DFT results

| compound | space group | system | measured | theory | remark | result |
|---|---|---|---|---|---|---|
| (10-10) NiAl5 surface | P-3m1, trigonal | 4.9 Å film | - | MS0 | doubtful: it includes the strain energy of another functional's geometry | surface energy σ 1.04 J m⁻² |
| Ba5Nb4O15 | P-3m1 | - | volume 14.28 Å³/atom (298 K, diffraction) | DFT-PBEsol | - | mean atomic volume 14.1 Å3/atom |
| Ta2CrFe3 | R-3m, rhombohedral | - | - | SOGGA | - | average DOS within approximately ±0.4 eV of the Fermi level 1.283 states/eV per atom; spin polarization around the Fermi energy -9.88 %; largest single-site spin moment (m_max) 0.491 Bohr magnetons |
| (100) Ruddlesden-Popper barium orthostannate surface | - | 4.2 Å film | - | HSE12 | - | calculated smallest direct gap 4.024 eV |
| yttrium tetraboride | P4/mbm, tetragonal | lanthanum replacing yttrium (LaY), 1 in 8 | - | DFT-r2SCAN | - | a-axis lattice constant 7.131 Å; lattice parameter c 4.041 Å; average distance from the dopant site to its 18 nearest neighbors 2.854 Å; relative change in volume per atom 1.379 % |
| Bi3Se3O | P63/m, hexagonal | neutral bismuth-on-selenium antisite (BiSe), 28-atom cell, from the pure elements | - | PET-OMAD-S (machine-learned potential) | - | defect formation enthalpy ΔHf 0.97 eV |
| Mg2SbPO6 | Cmcm, orthorhombic | - | - | DFT-PBEsol | - | heat of formation -2.42 eV/atom |
| AgNb3O8 | Cm, monoclinic | arsenic replacing oxygen (AsO) (site 7 of 8), 1 in 24 | - | HLE16 | - | total spin magnetic moment of the cell 0.999 Bohr magnetons; largest single-site spin moment (m_max) 0.291 Bohr magnetons |
| (110) Sc3Co2Pd surface | P4/mmm, tetragonal | 8.9 Å film | - | DFT-r2SCAN | - | average DOS within approximately ±0.2 eV of the Fermi level 0.557 states/eV per atom; spin polarization around the Fermi energy 4.63 %; largest single-site spin moment (m_max) 1.438 Bohr magnetons |
| (100) Y4CSn2 surface | I4/mmm, tetragonal | 9.5 Å film | - | SevenNet-l3i5 (machine-learned potential) | - | surface energy σ 0.84 J m⁻² |
| CaCu2As2 | P-3m1, trigonal | - | - | DFT-PBEsol | - | lowest zone-center optical phonon frequency (negative if imaginary) 58.03 1/cm |
| Ag5Se2S | Imm2 | - | - | DFT-PBEsol | - | incompressibility 48 GPa |
| Ta3InB2 | P63/mmc, hexagonal | neutral vacant tantalum site (VTa) (6-fold site), 36-atom cell | - | DFT-r2SCAN | - | average outward movement of the atoms coordinating the defect site -0.008 Å; largest displacement of a host atom 0.084 Å |
| MgMn4O8 | C2, monoclinic | nitrogen replacing oxygen (NO) (site 4 of 4), 1 in 16 | - | LDA+U | - | total spin magnetic moment of the cell 1 Bohr magnetons; largest single-site spin moment (m_max) 3.682 Bohr magnetons |
| (001) TbZn3 surface | Pnma, orthorhombic | 4.9 Å film | - | DFT-HSE06 | - | average DOS within approximately ±0.2 eV of the Fermi level 0.494 states/eV per atom; spin polarization around the Fermi energy 13.28 %; largest single-site spin moment (m_max) 6.282 Bohr magnetons |
| ordered In0.75Al0.25As0.25Sb0.75 | Amm2, orthorhombic | - | - | DFT-HSE06 | - | calculated widest gap in the density of states around EF 0.367 eV; calculated E_LUMO − E_HOMO 0.367 eV |